double perovskite tricalcium tungstate; r2SCAN+U; E_f -3.1 eV atom⁻¹; vs expt.: formation enthalpy = -2930 kJ/mol (298 K, thermochemical tables)
CaO6S2 (R-3m); HSE06; E_f -1.8 eV atom⁻¹
C2LiO6Rh (R-3); r²SCAN; E_f -1.5 eV atom⁻¹
defect chalcopyrite zinc aluminum selenide; r2SCAN+rVV10; E_f -1.0 eV atom⁻¹
RbSrNb2O6 (P4/mmm); r²SCAN; E_f -2.9 eV atom⁻¹
cesium hexafluorobismuthate (CsBiF6) (Fm-3m); PBE; E_f -2.2 eV atom⁻¹
KVMoO6 (P-1); r2SCAN+rVV10; E_f -2.3 eV atom⁻¹
F6O2RuV (P1); r2SCAN+U; E_f -2.2 eV atom⁻¹
Gd2S3SeZn (Pc); PBE; E_f -1.6 eV atom⁻¹
V2Fe4BeZn (R-3m); PBEsol; E_f -0.2 eV atom⁻¹
Co2Fe2Mn (Cmcm); PBE; E_f 0.0 eV atom⁻¹
AgCl2InO (Pmmn); r2SCAN+rVV10; E_f -1.3 eV atom⁻¹
Lu12Ni2Tl3 (I4/mmm); r²SCAN; E_f -0.3 eV atom⁻¹
Fe2MnNi4Sb4 (P-42m); r²SCAN; E_f -0.1 eV atom⁻¹
cesium zinc phosphate (CsZnPO4) (Pna21); r²SCAN; E_f -2.3 eV atom⁻¹
AsAuCsSe3 (C2/m); r2SCAN+rVV10; E_f -0.5 eV atom⁻¹